* CrBi24Sb7Te48 [Cm]: r2SCAN+rVV10 shear modulus 7 GPa, Young's modulus of elasticity 20 GPa
* Mn2Zn4K2Si4O15 [Imm2]: DFT-HSE06 computed Eg (direct) 3.20 eV, mass density 3.57 g/cm^3, ΔE vs. competing phases 3 meV atom⁻¹
* ordered BeTe0.5S0.5 [I-42d]: r2SCANh computed Eg (direct) 3.12 eV, computed E_gap with SO coupling 2.99 eV, mass density 4.08 g/cm^3, ΔE vs. competing phases 73 meV atom⁻¹
* BaTe4O9 [C2/c]: PBEsol ΔSCF, scaled to measurement estimated lowest 4f→5d absorption energy of Ce³⁺ 3.81 eV
* Ta5Ge3 [I4/mcm]: DFT-r2SCAN shear modulus 108 GPa, Young's modulus of elasticity 277 GPa
* Pt2BaS3 [P4_12_12], (101)-oriented surface: DFT-r2SCAN (remark: may be polar) γ_surf 0.84 J/m^2
* Al18Ni9FeMn8 [C2/m], (010)-oriented surface: DFT-r2SCAN E_vac − EF 4.61 eV
* CrB-type AlHf, (112)-oriented surface: DFT-PBEsol γ_surf 2.03 J/m^2
* Cd2ZnO3 [Cmc21], face: (0 1 0): a search for surface states (r2SCAN) computed surface band gap 0.15 eV
* YMoO3 [Pnma], start: r²SCAN: spin-polarised G0W0@r2SCAN (with r2SCAN+U's spin-orbit coupling added) G0W0 quasiparticle band gap including spin-orbit coupling (r2SCAN starting point) 2.34 eV, conduction band edge spin splitting (r2SCAN+G0W0 with SOC) 0.00 eV, energy of the lowest unoccupied d level above the conduction band minimum (G0W0 on r2SCAN, with SOC) 0.00 eV
* ordered PbZr0.625Ti0.375O3 [Pm]: DFT-r2SCAN mass density 7.85 g/cm^3, ΔE vs. competing phases 35 meV atom⁻¹, E_coh per atom 5.96 eV per atom
* Cu3LaO4 [Pm-3n]: DFT-r2SCAN ΔHf -1.58 eV per atom
* chalcopyrite SnMgAs2 [I-42d]: r2SCANh computed band gap 1.45 eV
* VZr4Ca23O32 [Cmmm]: r2SCAN0 computed band gap 4.65 eV
* Zr4AlN3 [P6_3/mmc]: r2SCAN+rVV10 mass density 6.37 g/cm^3, ΔE vs. competing phases 24 meV atom⁻¹, E_coh per atom 6.90 eV per atom, DOS at the Fermi level 0.24 per eV per atom
* Fe2Ge3O8 [C2/m]: r2SCAN+U K0 165 GPa